DFT results

indium gallium arsenide InGa₃As₄ [R3m]
functional: PET-MAD-S 1.6 (machine-learned potential)
average volume per atom: 24 Å^3/atom

RbSrCO₃F [P6̄m2], under biaxial strain of +1% in the (101̄0) plane
functional: r²SCAN+D3(BJ)-ATM
average volume per atom: 17 Å^3/atom
expt.: unstrained RbSrCO3F (P-6m2): volume = 16.65 Å³/atom (293 K, diffraction)